Calculated properties

## orthorhombic Ag5Al in Pmmn, #59
LDA results
remark: doubtful
DOS within ~0.4 eV of E_F: 0.310 states/eV per atom

## cubic Ba2ZrTiO6 in Fm-3m, #225, point defect Ba_{Ti}^{0}, 40-atom cell
HSE06 results
calculated largest eigenvalue gap in the neighborhood of the Fermi level: 3.878 eV
calculated energy gap between occupied and unoccupied states: 3.878 eV
observed: undoped Ba2ZrTiO6 (alloy, Pm-3m): band gap = 3.3 eV (diffuse reflectance)